Computed values

Q: What does MACE-MPA-0 (machine-learned potential) give for LiInSe2 in P3m1 (remark: without LO-TO splitting)?
A: The maximum zone-center phonon frequency (no LO-TO splitting) is 379 cm⁻¹.

Task: estimate the PET-MAD-S 1.6 (machine-learned potential) result for TlGaF4 in I-4m2, No. 119 (remark: without LO-TO splitting).
Answer: maximum zone-center phonon frequency (no LO-TO splitting) 609 cm⁻¹

Task: estimate the r2SCAN result for Cs2Pb2Cl3Br3 in P-4m2, No. 115 (remark: without LO-TO splitting).
Answer: maximum zone-center phonon frequency (no LO-TO splitting) 211 cm⁻¹

As measured, Al2O3 (corundum, R-3c) at ambient pressure has a highest zone-centre phonon of 751 cm⁻¹ (ceramic, Raman backscattering).
Q: What does PET-MAD-S 1.6 (machine-learned potential) give for α-Al2O3 in R-3c (at 15 GPa) (remark: without LO-TO splitting)?
A: The maximum zone-center phonon frequency (no LO-TO splitting) is 807 cm⁻¹.

In the lab, unstrained BaS (Fm-3m) shows a highest zone-centre phonon of 150 cm⁻¹ (infrared reflection TO mode).
Q: What does PBE give for rock-salt BaS in Fm-3m (+1% uniaxial strain along [001]) (remark: without LO-TO splitting)?
A: The maximum zone-center phonon frequency (no LO-TO splitting) is 140 cm⁻¹.

Q: What does PET-OMat-S+D3(BJ) (machine-learned potential) give for W2S3Te in Imm2, No. 44 (remark: without LO-TO splitting)?
A: The maximum zone-center phonon frequency (no LO-TO splitting) is 419 cm⁻¹.

Task: estimate the SevenNet-l3i5 (machine-learned potential) result for Ir2Ni6GeSi3 in Pm, No. 6 (remark: without LO-TO splitting).
Answer: maximum zone-center phonon frequency (no LO-TO splitting) 420 cm⁻¹

Q: What does LDA give for VTiC2 in P4/mmm (remark: without LO-TO splitting)?
A: The maximum zone-center phonon frequency (no LO-TO splitting) is 708 cm⁻¹.